{"formula": "VPd₅(100) surface", "sg": "Cmmm", "case": "5.8 Å film", "xc": "DFT (r2SCAN)", "average nearest-neighbor distance ⟨d_NN⟩ [Å]": 2.647, "z_max − z_min of the slab's atomic positions [Å]": 4.029, "shortest interatomic contact [Å]": 2.607}
{"formula": "Ba₈Bi₅Se", "sg": "I-4", "case": "neutral Heᵢ, 28-atom cell", "xc": "HLE17", "density of states within about 0.4 eV of the Fermi energy [states/eV per atom]": 0.711}
{"formula": "HfCoSi3", "sg": "Cmmm", "case": "(100) surface, 7.6 Å film", "xc": "DFT (r2SCAN)", "WF [eV]": 4.64}
{"formula": "CoAl₅(10-10) surface", "sg": "P-3m1", "case": "7.3 Å film", "xc": "DFT-PBEsol", "density of states within about 0.2 eV of the Fermi energy [states/eV per atom]": 0.643, "largest atomic spin magnetic moment [μ_B]": 0.552}
{"formula": "thortveitite-type Ca₂As₂O₇", "case": "Se_O (site 1 of 3), 1 in 21", "xc": "rVV10", "remark": "doubtful: it includes the strain energy of another functional's geometry", "energy of substitution [eV]": 3.92}
{"formula": "Pt₆Ag₅(100) surface", "sg": "C2/m", "case": "14.7 Å film", "xc": "hybrid DFT (HSE06)", "remark": "doubtful: it includes the strain energy of another functional's geometry", "surface energy σ [J/m^2]": 1.70}
{"formula": "SrGeF₆", "sg": "R-3m", "xc": "DFT-PBEsol", "V/N [Å³/atom]": 12.5}
{"formula": "InGaAl₃Sb₅(010) surface", "sg": "Imm2", "case": "8.8 Å film", "xc": "DFT (LDA)", "computed direct gap E_g,dir [eV]": 0.738}
{"formula": "cubic antiperovskite Sr₃NBi", "case": "Ge_N, 1 in 7", "xc": "DFT-PBEsol", "computed widest DOS gap near the Fermi level E_F [eV]": 0.369, "computed ε(lowest unoccupied) − ε(highest occupied) [eV]": 0.000, "experiment": "undoped Sr3NBi (Pm-3m): band gap = 0.89 eV (powder, diffuse reflectance)"}
{"formula": "CoCu₃In₆", "sg": "P3m1", "case": "neutral Cuᵢ, 30-atom cell, from the pure elements", "xc": "MACE-MPA-0 (machine-learned potential)", "E_f [eV]": 0.62}
{"formula": "Ba₂Ag", "sg": "P-3m1", "xc": "r2SCAN+SOC", "density of states within about 0.2 eV of the Fermi energy [states/eV per atom]": 1.062}
{"formula": "Cu₂SiSeTe₂(010) surface", "sg": "Cmc2₁", "case": "3.5 Å film", "xc": "DFT-PBEsol", "surface energy σ [J/m^2]": 0.31}